DFT results

CaPbSiO5 (space group C2/c)
functional: r²SCAN
ΔH_f: -2.38 eV per atom

CaCo7Si3 (space group I4/mmm)
functional: r²SCAN
flatness of the Wulff construction: 1.33
Wulff area ratio A_{hkl}/A_total for the dominant form: 22 %
weighted surface energy of the Wulff shape: 1.88 J m-2
E_f of a 5 nm nanoparticle: -0.108 eV per atom
particle sphericity from the Wulff construction: 0.94

Mg2S3Sb2Yb4 (space group P-3m1)
functional: r2SCAN+rVV10
magnetic moment per atom: 0.00 μB/atom

AlZn2 (space group I4/mmm)
functional: r²SCAN
atomic volume: 14.9 Å³/atom

bismuth orthoniobate (BiNbO4) (space group P-1), (001) slab
functional: the study of adsorption in HSE06 (starting from r2SCAN's structures)
energy of adsorption of CO from the Heyd–Scuseria–Ernzerhof (HSE06) functional: -0.03 eV

BiO6Y3 (space group R-3)
functional: HSE
calculated band gap E_g: 3.84 eV

KN2O2Zr3(0001) surface (space group P-3m1)
functional: r²SCAN
work function: 2.45 eV

Sb2(PO4)2(P2O7) (space group P-3), (0001) surface
functional: HSE06, as a correction to r2SCAN+rVV10
ionisation energy calculated with HSE06: 11.21 eV
depth of the HSE06 conduction band minimum below the vacuum level: 7.67 eV

N8O24Sr16Ta6TcU (space group P2)
functional: r²SCAN
atomic volume: 14.9 Å³/atom

Cs2Cu3Se4 (space group Fmmm)
functional: r²SCAN
mass per unit volume: 4.88 g/cc
energy relative to competing phases: 104 meV atom⁻¹
cohesive energy E_c: 3.16 eV per atom

Ga2MnNi (space group C2/m)
functional: r²SCAN
atomic volume: 13.0 Å³/atom

CsMgF3 (space group Pm-3m)
functional: HSE
calculated band gap E_g: 9.09 eV

La3Mg3Ni2Rh(21-31) surface (space group P-62m), spin-unpolarized
functional: r²SCAN
E_surf: 0.99 J m-2

ThRu2B2 (space group Fddd), pH: 7
functional: a Pourbaix diagram (r2SCAN, with tabulated energies of ions and oxides)
aqueous decomposition free energy ΔG_pbx at −0.3 V and pH 7: 1.41 eV per atom
proportion of atoms other than O and H forming aqueous or gaseous species at −0.3 V and pH 7: 40 %
volume ratio of oxygen-containing solid products to the parent phase at pH 7 and −0.3 V: 0.60

Ca4O5Zn(10-17) surface (space group R-3m)
functional: r²SCAN
E_surf: 0.84 J m-2

Cl2DyI (space group C2/m)
functional: G₀W₀@r2SCAN, before the exciton
remark: 4f levels left out
calculated G0W0 band gap without excitonic effects: 5.96 eV

AsGaGe2 (space group Pmn21)
functional: the study of doping limits (r2SCAN, against HSE06's band edges)
E_pin(p-type) − E_VBM: -0.60 eV

AlCo4Fe3 (space group R-3m)
functional: r²SCAN
magnetic moment per atom: 1.87 μB/atom

GePt7 (space group Fm-3m)
functional: r²SCAN
magnetic moment per atom: 0.00 μB/atom

CaIn2Se6Te (space group C2/m)
functional: r2SCAN+rVV10
calculated direct band gap: 1.74 eV

Cd3I5 (space group P3m1)
functional: r2SCAN+rVV10
ΔH_f: -0.65 eV per atom

IrCu17P9 (space group I-4m2)
functional: r²SCAN
mass per unit volume: 7.04 g/cc
energy relative to competing phases: 66 meV atom⁻¹
cohesive energy E_c: 3.97 eV per atom
D(E_F): 0.35 per eV per atom

C2SbZr3 (space group P63/mmc)
functional: r²SCAN
atomic volume: 16.3 Å³/atom

As2Ba4Te(211) surface (space group I-42d)
functional: r²SCAN
remark: perhaps lowered by a distortion
E_surf: 0.52 J m-2

Sc2PtGe6 (space group Cmmm)
functional: r²SCAN
bulk modulus B_0: 92 GPa

Ba7F12I2(0001) surface (space group P-3m1)
functional: r²SCAN
E_surf: 0.02 J m-2

BaCs2O4Si (space group Cmce)
functional: r²SCAN
ΔH_f: -2.63 eV per atom

I6PbTi (space group P-31c)
functional: DD-r2SCANH with spin-orbit coupling
calculated band gap E_g: 1.71 eV

10H-ZnS (space group P63mc), (11-20) surface
functional: the study of adsorption in HSE06 (starting from r2SCAN's structures)
energy of adsorption of CO from the Heyd–Scuseria–Ernzerhof (HSE06) functional: -0.27 eV

OSi3Ti5 (space group P63/mcm)
functional: r²SCAN
atomic volume: 13.5 Å³/atom

ReSi10W4 (space group I4/m)
functional: r²SCAN
atomic volume: 13.3 Å³/atom

ZnNiSi2O6 (space group C2/c)
functional: r2SCAN+U
largest atomic magnetic moment: 1.70 μ_B
net magnetization: 0.00 T
energy of the lowest non-ferromagnetic order relative to the ferromagnetic state: -1 meV per magnetic atom